Calculated properties

crystal  symmetry  system  theory  remark  result  experiment
hexagonal diplatinum silicide  -  +3.6% [0001] uniaxial strain  r2SCAN+rVV10  -  density of electronic states g(E) within roughly 0.2 eV on either side of the Fermi level 0.204 states/eV per atom; strain energy per atom 7.090 meV per atom; uniaxial stress (tension positive) 4.351 GPa  -
MgZrBi2  R-3m, no. 166  +0.5% [0001] uniaxial strain  GGA-PBE  -  density of electronic states g(E) within roughly 0.2 eV on either side of the Fermi level 0.447 states/eV per atom; average electron speed at the Fermi level 4.844 10⁵ m/s  -
LiGaNCl  R3m, no. 160  -  LDA  -  volume 12.6 Å³ per atom  -
PdPt3SiGe3  Pm, no. 6  -0.5% equibiaxial strain in (001)  r²SCAN  -  lattice parameter along the a axis 5.708 Å; cell length b 3.640 Å; c lattice constant 6.150 Å; ρ_calc 12.18 g/cm³; average nearest-neighbor distance ⟨d_NN⟩ 2.463 Å; minimum first-shell coordination distance d_min of Ge 2.473 Å  -
ordered Cs0.5Rb0.5ScSe2  C2/m, no. 12  -  SevenNet-0 (machine-learned potential)  -  volume 29.2 Å³ per atom  -
Zr3Ge3Si6N16  P1  -  PET-OMat-S+D3(BJ) (machine-learned potential)  -  volume 12.4 Å³ per atom  -
Au2PbPAs  Amm2, no. 38  -  SevenNet-0 (machine-learned potential)  -  heat of formation -0.08 eV atom⁻¹  -
VCrCl6  -  sheet  r²SCAN  doubtful: the cells may differ in a second way, such as a distortion that only some of them made, so their differences needn't come from the stated change  calculated band gap 0.00 eV  -
ScTaGa2  Pmn21, no. 31  -  PET-OMat-S (machine-learned potential)  -  Debye temperature derived from elastic moduli 334.0 K  -
NbMo3S3Se2Te3  Pm, no. 6  -  LDA  doubtful  density of electronic states g(E) within roughly 0.4 eV on either side of the Fermi level 0.296 states/eV per atom  -
NaCl-type sodium iodide  -  -  r²SCAN  -  electron band mass 0.28 m_e  -
MgZrRuIn  P4mm, no. 99  -1.5% [110] uniaxial strain  PET-MAD-S 1.6 (machine-learned potential)  -  strain energy per atom 1.817 meV per atom; uniaxial stress (tension positive) -1.885 GPa  -
gallium monoselenide  -  atomically thin sheet, +1.5% in-plane uniaxial strain perpendicular to the shortest lattice vector  PBE+SOC  -  electron affinity 4.11 eV  -
CdHgZnTe3  Imm2, no. 44  +3% equibiaxial strain in (001)  GLLB-SC  -  electron band mass 0.04 m_e  -
chalcopyrite magnesium silicon diphosphide  I-42d, no. 122  +3% equibiaxial strain in (001)  GGA-PBE  -  lattice parameter along the a axis 5.919 Å; c lattice constant 9.766 Å; ρ_calc 2.220 g/cm³; average nearest-neighbor distance ⟨d_NN⟩ 2.351 Å; minimum first-shell coordination distance d_min of Si 2.270 Å; longest Si bond length in the first coordination shell 2.270 Å  unstrained MgSiP2 (chalcopyrite, I-42d): a = 5.72, c = 10.12 Å (298 K), density = 2.29 g/cm³ (from lattice constants)
Ti2VCN2  C2  C2 order  GGA-PBEsol  -  density of electronic states g(E) within roughly 0.4 eV on either side of the Fermi level 0.370 states/eV per atom; energy relative to the Immm ordering -15.85 meV per atom  -
Sr3Hf2SnO9  P4/mmm, no. 123  shear strain of +5.4% between the [110] and [001] directions  r²SCAN  -  electron band mass 0.43 m_e  -
aluminum orthotantalate  Pbcn, no. 60  -  PW91  -  calculated E_g (direct) 3.430 eV  -
bismuth orthotantalate  P-4m2, no. 115  -  SevenNet-0 (machine-learned potential)  -  volume 12.6 Å³ per atom  BiTaO4 (Pnna): volume = 13.72 Å³/atom (diffraction)
ordered WS1.5Se0.5  Pmm2, no. 25  -  PBE+D3(BJ)  -  volume 18.0 Å³ per atom  -
Cd6S3Se2Te  Cm, no. 8  +1% [100] uniaxial strain  LDA  -  lattice parameter along the a axis 15.77 Å; cell length b 4.209 Å; c lattice constant 9.988 Å; ρ_calc 5.496 g/cm³; average nearest-neighbor distance ⟨d_NN⟩ 2.544 Å; minimum first-shell coordination distance d_min of Cd 2.490 Å  -
Ba2Cu3O4Cl2  I4/mmm, no. 139  -  GGA-PBEsol  -  density of electronic states g(E) within roughly 0.4 eV on either side of the Fermi level 0.284 states/eV per atom  -
CaF2-type cobalt disilicide  -  +1.2% equibiaxial strain in (001)  WC  -  density of electronic states g(E) within roughly 0.2 eV on either side of the Fermi level 0.355 states/eV per atom; average electron speed at the Fermi level 7.246 10⁵ m/s  -
cadmium diarsenide  I4122, no. 98  -  CHGNet 0.3.0 (machine-learned potential)  without LO-TO splitting  top zone-centre optical mode 185 1/cm  -
ordered Ga0.5Al0.5N  R3m, no. 160  shear strain of +6.75% between the [11-20] and [1-100] directions  PBE0@PBE  -  calculated band gap 4.37 eV  -
ordered Hg0.5Zn0.5Se  R-3m, no. 166  in the unit cell of PbZnSe2  GGA-PBEsol  -  softest optical mode frequency at q = 0 (negative if unstable) -81.49 1/cm  -
anatase (titanium(IV) oxide)  -  +1.5% equibiaxial strain in (001)  optB88-vdW  -  strain energy per atom 4.375 meV per atom; mean biaxial stress (tension positive) 4.287 GPa  -
HfSiC2  P63mc  at 7.5 GPa  GGA-PBEsol  -  volume 12.5 Å³ per atom  -
InGaO3  Cm, no. 8  -0.8% [001] uniaxial strain  r²SCAN  -  calculated band gap 1.88 eV  unstrained InGaO3 (β-Ga2O3 type, C2/m): band gap = 3.3 eV (approximate)
SiZrO4  Cmmm, no. 65  -  PBE0@PBE  -  calculated E_g (direct) 4.151 eV  -
Sr2ZrTiO6  P4/mmm  -  MACE-MPA-0 (machine-learned potential)  -  softest optical mode frequency at q = 0 (negative if unstable) -262.7 1/cm  -
PtAl3  P2/m  -  GGA-PBE  -  average Al-site bond length (first coordination sphere) 3.023 Å  -